Computed values

Ge7C (P-43m), +3% biaxial strain in the (001) plane by DFT-PBEsol → DOS near EF (about ±0.2 eV) 0.125 states/eV per atom, mean in-plane normal stress in the tension-positive convention 3.690 GPa
tin germanide SnGe (Pmm2), -2% uniaxial strain along [010] by LDA+SOC (remark: doubtful) → DOS near EF (about ±0.2 eV) 0.109 states/eV per atom
rock-salt BP by GFN1-xTB (tight binding) → DOS near EF (about ±0.2 eV) 0.384 states/eV per atom, Fermi-surface average of vF 11.07 10⁵ m/s, energy difference ΔE with respect to the zincblende phase 958.0 meV atom⁻¹
AuNaB₂Te₄ (I422), on the lattice of NaAgB2Te4 by PBE+D3(BJ) → DOS near EF (about ±0.2 eV) 0.240 states/eV per atom
TaNbN (Cm), +1.6% uniaxial strain along [100], other dimensions held by DFT-PBE → DOS near EF (about ±0.2 eV) 0.383 states/eV per atom, energy difference ΔE with respect to the unstrained lattice 4.441 meV atom⁻¹, uniaxial normal stress (compression negative) 6.760 GPa
potassium vanadium niobium sulfide K₂VNbS₆ (P4/m), at 6 GPa by DFT-PBEsol → DOS near EF (about ±0.2 eV) 0.393 states/eV per atom
GdN (Fm-3m), at 4 GPa by DFT (r2SCAN) → DOS near EF (about ±0.2 eV) 0.032 states/eV per atom, spin polarisation near the Fermi level 99.84 %, maximum site-projected spin moment 6.791 μ_B [measured: GdN (Fm-3m): ordered moment = 7 μB (film, 79.4 nm, for Gd, SQUID saturation magnetisation)]
3R-TaS₂, at 2 GPa by DFT (LDA) → DOS near EF (about ±0.2 eV) 0.744 states/eV per atom, Fermi-surface average of vF 2.949 10⁵ m/s
intermetallic RuMn (Cmmm) by optB88-vdW (remark: not the ground state) → DOS near EF (about ±0.2 eV) 1.393 states/eV per atom, Fermi-surface average of vF 3.360 10⁵ m/s, spin polarisation near the Fermi level 41.04 %, maximum site-projected spin moment 2.831 μ_B
cubic NbN by DFT-PBE → DOS near EF (about ±0.2 eV) 0.499 states/eV per atom, Voigt–Reuss–Hill shear modulus 131.6 GPa, modulus of elasticity (Hill average) 345.3 GPa, stiffness matrix element C11 645.1 GPa, stiffness matrix element C12 136.6 GPa, stiffness matrix element C44 81.88 GPa [measured: shear modulus = 165 GPa (Voigt average of elastic constants measured by neutron scattering), Young's modulus = 400 GPa (sound velocity), C11 = 608 GPa (295 K, neutron scattering), C12 = 134 GPa (295 K, neutron scattering), C44 = 117 GPa (295 K, neutron scattering)]
tungsten molybdenum nitride W₄MoN₅ (P-6m2) by WC → DOS near EF (about ±0.2 eV) 0.536 states/eV per atom
ReNbS₂Se₂ (R3m), +2% biaxial strain in the (0001) plane by DFT-PBE (remark: doubtful: the average over energy may be far from the value at the Fermi level itself, and can even change the other way) → DOS near EF (about ±0.2 eV) 0.657 states/eV per atom
intermetallic RuAl (P2₁3) by DFT-PBEsol → DOS near EF (about ±0.2 eV) 0.762 states/eV per atom
cobalt palladium telluride Co₃PdTe₄ (P2/m), -3.6% biaxial strain in the (100) plane by DFT-PBE (remark: doubtful) → DOS near EF (about ±0.2 eV) 0.916 states/eV per atom, energy difference ΔE with respect to the unstrained lattice 27.88 meV atom⁻¹, mean in-plane normal stress in the tension-positive convention -6.329 GPa
intermetallic AlCo (Pm-3m), on the lattice of SiCo by DFT-PBEsol → DOS near EF (about ±0.2 eV) 0.379 states/eV per atom, Voigt–Reuss–Hill shear modulus 158.2 GPa, modulus of elasticity (Hill average) 395.7 GPa, stiffness matrix element C11 423.9 GPa, stiffness matrix element C12 184.9 GPa, stiffness matrix element C44 190.9 GPa [measured: unstrained AlCo (B2, Pm-3m): Young's modulus = 300 GPa (250 K)]
TaSiCSn (Pmm2), -1.5% uniaxial strain along [001] by DFT-PBE → DOS near EF (about ±0.2 eV) 0.647 states/eV per atom